{"compound": "TaTi", "space_group": "P4/nmm", "system": "+1.5% biaxial strain in the (100) plane", "method": "SCAN", "D(E) averaged from about 0.2 eV below to about 0.2 eV above E_F [states/eV per atom]": 1.699, "average Fermi velocity [10⁵ m/s]": 3.375, "strain energy per atom [meV atom⁻¹]": 3.960, "⟨σ_∥⟩ (tension positive) [GPa]": 2.505}
{"compound": "rhombohedral selenium (Se)", "space_group": "R-3m", "system": "external pressure of 2 GPa", "method": "r²SCAN+D3(BJ)", "volume [Å3/atom]": 24.4, "lab value": "Se (P21/c) at ambient pressure: volume = 30.28 Å³/atom (diffraction)"}